Simulation summary

At the DFT-LDA level, a thin (110)-oriented layer of La3CuO6 (about 10 Å thick (on the ordered crystal's own axes), with Se for the outermost O) shows an electron affinity of 5.30 eV.
According to HSE06 hybrid DFT, the (10-10) surface of Rb2LiTiCl6 in P-3m1 (12.1 Å film) has an electron affinity of 2.61 eV.
At the r2SCAN meta-GGA level, the (11-20) facet of CaHgO2 in No. 194 (3.6 Å film) shows an electron affinity of 2.39 eV.
At the HSE06 hybrid DFT level, the (001) surface of AuCuSeS3 in P21/m (22.9 Å film) shows an electron affinity of 4.40 eV.
At the PBEsol+SOC level, the (11-20) facet of GeS in No. 160 (7.5 Å film) shows an electron affinity of 4.04 eV. Experimentally, GeS (Pnma) has an electron affinity of 4.11 eV (photoemission ionisation energy minus band gap).
At the HISS level, an ultrathin sheet of ScAgP2Se6 shows an electron affinity of 3.59 eV.
According to r2SCAN meta-GGA, the (1 1 0) facet of GaTaO4 in No. 12 (3.6 Å film) has an electron affinity of 3.42 eV.
At the r2SCAN meta-GGA level, the (11-20) facet of LaTlSSe in No. 160 (8.6 Å film) shows an electron affinity of 2.33 eV.